DFT results

According to HSE, monoclinic MoWS3Te in P21/m, monoclinic has a computed minimum direct energy gap of 1.667 eV.

According to HSE, trigonal Hf2SSe3 in P3m1, trigonal (ε_[11-20] = +1.2%, uniaxial) has a computed minimum direct energy gap of 1.904 eV. In experiments on unstrained Hf2SSe3 (alloy, P-3m1), the band gap is 1.35 eV (300 K, optical absorption edge).

At the optB88-vdW level, trigonal Mo2SSe3 in P-3m1, trigonal shows a computed minimum direct energy gap of 1.317 eV.

According to GGA-PBE, a 2D sheet of GeSnSe4 (constrained to the ZrSnSe4 lattice) has a computed minimum direct energy gap of 0.548 eV.

At the r²SCAN level, monoclinic AgNaH2O2 in Pm, monoclinic (remark: doubtful: the gap is so narrow that the bands may be crossed or inverted) shows a computed minimum direct energy gap of 1.726 eV.

At the GFN1-xTB (tight binding) level, 2H-WSe2 in P63/mmc (+2.4% biaxial strain in the (0001) plane, other dimensions held) shows a computed minimum direct energy gap of 1.648 eV. Experimentally, unstrained WSe2 (2H, P63/mmc) has a smallest direct gap of 1.71 eV (77 K, A exciton transition energy, exciton binding not added).

At the HSE06@PBE level, orthorhombic Zr2SnBaO6 in Pmm2, orthorhombic shows a computed minimum direct energy gap of 4.202 eV.

According to HSE06@PBE, CdZn3Se4 in Pmm2 (+3.6% biaxial strain in the (100) plane) has a computed minimum direct energy gap of 1.345 eV. Measurements on CdZn3Se4 (alloy, F-43m) find a band gap of 2.46 eV (film, 15 K, photoluminescence).

According to GW (G0W0 from PBE), monoclinic AlGaIn4N6 in Cm, monoclinic has a computed minimum direct energy gap of 1.165 eV.

At the HSE06+D3(BJ) level, rock-salt NaBr in Fm-3m shows a computed minimum direct energy gap of 5.293 eV. As measured, it has a band gap of 7.5 eV (NaCl structure, approximate value).

At the GW (G0W0 from PBE) level, monoclinic VInLi4O6 in Cm, monoclinic (-0.5% equibiaxial strain in (001)) shows a computed minimum direct energy gap of 5.110 eV.

According to WC, cubic BaTiO3 (barium titanate) in Pm-3m, cubic (constrained to the SrTiO3 lattice) has a computed minimum direct energy gap of 1.909 eV. When unstrained BaTiO3 (Pm-3m) is measured, the band gap is 3.41 eV (thermal gap from high-temperature equilibrium conductivity (above 600 C), conductivity minimum vs PO2).